Calculated properties

With DFT-r2SCAN, we obtain for Al substituting for Co (next to 9 Co and 3 Ni) in Co3Ni2Cu2 [R3m] (8.33% Al) a lattice parameter along the a axis of 2.479 Å, a unit cell dimension c of 43.27 Å, an average bond length at the dopant site (12 nearest neighbors) of 2.491 Å and a volumetric strain based on volume per atom of 0.807 %.
With DFT-r2SCAN, we obtain for WMo4Al [P-1, no. 2] a density of states within about 0.4 eV of the Fermi energy of 0.539 states/eV per atom, a VRH shear modulus G of 116.6 GPa, a modulus of elasticity (Hill average) of 301.5 GPa, a ν_VRH of 0.293, a longitudinal sound velocity v_l (polycrystalline) of 6.126 km s⁻¹ and an aggregate shear-wave velocity V_S of 3.314 km s⁻¹.
Calculations on the (11-20) surface of MgLaNi2Ga2 [P-3m1] (8.4 Å film) with DFT-r2SCAN yield a vacuum work function of 3.8 eV.
With DFT (LDA), we obtain for a neutral nickel vacancy defect (site 3 of 3) in CoNi3Cu2Al6 [Amm2, no. 38] (24-site supercell, all Δμ = 0 relative to the elemental phases) (remark: doubtful: it includes the strain energy of another functional's geometry) an E_f of 1.4 eV.
With DFT-HSE06, we obtain for the Ti2RuRh (110) surface [Fm-3m, no. 225] (4.3 Å thin film) (remark: doubtful: it includes the strain energy of another functional's geometry) an E_surf of 2.1 J/m2.
With DFT-PBEsol, we obtain for SrEu3Mg4Bi8 [Amm2, no. 38] a VRH shear modulus G of 22.96 GPa, a modulus of elasticity (Hill average) of 57.11 GPa, a maximum phonon frequency at Γ (simulation cell) of 258.9 1/cm, a maximum site-projected spin moment of 6.834 μB, a formation energy referenced to the I4/mmm phases of EuMgBi2 and SrMgBi2 of 2.034 meV atom⁻¹ and a ν_VRH of 0.243.
With DFT-HSE06, we obtain for SrRh5P2 [Immm, no. 71] a density of states within about 0.4 eV of the Fermi energy of 0.322 states/eV per atom.
With TM, we obtain for a substitutional zirconium impurity in hcp Co (site fraction 1/36) a density of states within about 0.4 eV of the Fermi energy of 0.949 states/eV per atom, an electron spin polarization in an energy window around E_F of -64.11 % and a maximum site-projected spin moment of 1.719 μB.
Calculations on ordered In0.5Al0.5Se [R3m, no. 160] with DFT-PBEsol yield a calculated electronic band gap of 0.0 eV.
Calculations on TlAsS2 [P-1, no. 2] with HSE12 yield a calculated minimum direct band gap of 2.135 eV. In the lab, TlAsS2 (lorandite, P21/c) shows a band gap of 2.25 eV (single crystal, polarized optical spectroscopy).
Calculations on a (110) slab of CsSnS3 (thickness ≈ 7 Å, O substituted for the outermost S) with DFT-HSE06 yield an electron affinity χ of 2.3 eV.
With DFT (LDA), we obtain for the Mg2Zr2Zn (101) surface [I4/mmm, no. 139] (9.3 Å thin film) (remark: doubtful: it includes the strain energy of another functional's geometry) an E_surf of 1.7 J/m2.
With PET-OMAD-S (machine-learned potential), we obtain for ordered In0.25Al0.25Ga0.5P0.5Sb0.5 [P1, no. 1] a VRH shear modulus G of 31.16 GPa, a modulus of elasticity (Hill average) of 79.68 GPa, a maximum phonon frequency at Γ (simulation cell) of 403.1 1/cm, a formation energy referenced to the C2 phases of InGa3P2Sb2 and InAl3P2Sb2 of 1.293 meV atom⁻¹, a ν_VRH of 0.279 and an empirically estimated Vickers hardness of 4.705 GPa.
With MACE-MPA-0 (machine-learned potential), we obtain for BiSb2As5Te6 [Pm] a V/N of 29 Å^3/atom.
With DFT-PBEsol, we obtain for a neutral nickel vacancy defect in YNiB4 [I4/mmm, no. 139] (24-atom simulation cell) a density of states within about 0.4 eV of the Fermi energy of 0.278 states/eV per atom.
Calculations on Cs2AgRhF6 [Fm-3m, no. 225] with DFT-r2SCAN yield a formation energy of -2.3 eV/atom.